Computed values

Q: What does LDA give for sulvanite-type NbCu3S4 (+2% uniaxial strain along [001], other dimensions held)?
A: The hole conductivity effective mass (directional harmonic mean) is 0.745 m0, the strain energy per atom is 2.600 meV per atom and the uniaxial stress (tension positive) is 2.112 GPa.

In the lab, SnTe (Fm-3m) shows a shear modulus of 20.8 GPa (isotropic average of measured elastic constants), a Young's modulus of 51.2 GPa (ultrasonic pulse echo), a C11 of 109.3 GPa (cubic, 293 K), a C12 of 7.5 GPa (298 K), a C44 of 11.72 GPa (298 K) and a Poisson's ratio of 0.267 (isotropic average of measured elastic constants).
Q: What does vdW-DF-cx give for rock salt SnTe [#225]?
A: The Voigt–Reuss–Hill shear modulus is 26.41 GPa, the Young's modulus E in the Hill approximation is 65.82 GPa, the elastic stiffness constant C11 is 130.4 GPa, the elastic stiffness constant C12 is -0.41 GPa, the elastic stiffness constant C44 is 12.86 GPa and the ν_VRH is 0.246.